Computed values

2H-BaMnO3 [P63/mmc], +0.75% biaxial strain in the (0001) plane by PBEsol => strain along the (0001) plane normal -0.141 %
tetragonal NbZr2SiO8 [I-4, #82] by r2SCAN (remark: doubtful) => electronic DOS in a window of about ±0.4 eV centered on the Fermi energy 0.299 states/eV per atom
L10 NiCu by LDA => volume 10.5 A^3/atom
trigonal MnSiSb2 [P3m1, #156], -1.5% biaxial strain in the (0001) plane by LDA => volume 24.8 A^3/atom
SnSi7C8 [Pm], +0.75% biaxial strain in the (001) plane by PET-OMAD-S (machine-learned potential) => volume 11.1 A^3/atom
rhombohedral Th3Au4 [R-3, #148] by PBEsol => volume 23.8 A^3/atom
trigonal ScInAlN3 [P3m1, #156], P3m1 order with 25% unlike pairs by r2SCAN => volume 10.8 A^3/atom
triclinic KNaGa2O4 [P1, #1] by PBEsol => electron band mass 0.30 m0
triclinic Ti2SiGeN4O2 [P1, #1], +0.5% biaxial strain in the (001) plane by MACE-MPA-0 (machine-learned potential) => ΔE vs. the undeformed cell 0.270 meV atom⁻¹, mean biaxial stress (tension positive) 0.586 GPa
tetragonal Cu2HgSnO4 [I-42m, #121] by MACE-MPA-0 (machine-learned potential) (remark: doubtful: it relaxed to a cell whose proportions differ from the given one's by over 8%; without LO-TO splitting) => highest Γ-point phonon frequency 473 1/cm
SnGeBi4Se8, isolated sheet by vdW-DF-cx (remark: doubtful) => work function φ 5.71 eV
hexagonal manganese diboride (MnB2) [P6/mmm, #191], +4.5% shear strain between [11-20] and [0001] by SCAN (remark: not the ground state) => magnetic moment per atom 0.71 μB/atom [observed: unstrained MnB2 (AlB2 type, P6/mmm): saturation moment per atom 0.0633 μB]
monoclinic silicon dioxide (SiO2) [Cc, #9], at 4 GPa by PBEsol => electron band mass 0.51 m0 [observed: SiO2 (amorphous): electron mass 0.5 m_e (film, tunnelling effective mass, thermally grown thin oxide, Fowler-Nordheim tunnelling)]
SnSc2Se4, sheet by HSE06 (remark: doubtful) => EA 5.45 eV
tetragonal Eu2Cu6P5 [I4/mmm, #139] by PBE+U => maximum site-projected spin moment 6.690 Bohr magnetons
trigonal La2YTi3O9 [P-3m1, #164], at 2 GPa by vdW-DF => electronic DOS in a window of about ±0.4 eV centered on the Fermi energy 0.432 states/eV per atom
Mn3CoNi4 [Cmmm], -1.6% biaxial strain in the (001) plane by PET-OMat-S (machine-learned potential) => ΔE vs. the undeformed cell 5.284 meV atom⁻¹, mean biaxial stress (tension positive) -4.461 GPa
alpha-lithia, +2% biaxial strain in the (111) plane by r2SCAN => volume 8.2 A^3/atom [observed: unstrained Li2O (Fm-3m): volume 8.22 Å³/atom (diffraction)]
MnCoSeTe, sheet by LDA (remark: doubtful) => work function φ 4.10 eV
trigonal Cr2Nb2C3Si [P3m1, #156] by LDA => E_f -0.25 eV per atom
monoclinic lutetium orthoaluminate (LuAlO3) [C2/m, #12] by vdW-DF-cx (remark: doubtful: it includes the strain energy of another functional's geometry) => E_f -3.33 eV per atom
rhombohedral ScFeO3 [R-3, #148] by PBE => volume 11.1 A^3/atom
orthorhombic Pd2GeSi [Pmc21, #26], -2% uniaxial strain along [001] by PBEsol (remark: doubtful) => electronic DOS in a window of about ±0.2 eV centered on the Fermi energy 0.246 states/eV per atom
orthorhombic CsCu2Br3 [Cmcm, #63] by PBE => lattice parameter a 10.66 angstrom, lattice constant b 13.72 angstrom, unit-cell parameter c 5.329 angstrom, density ρ 4.255 g cm⁻³, mean nearest-neighbour (NN) spacing 2.680 angstrom, min. Cs–1NN distance 3.727 angstrom [observed: a = 9.871, b = 12.348, c = 5.813 Å (diffraction, on the paper's own axes)]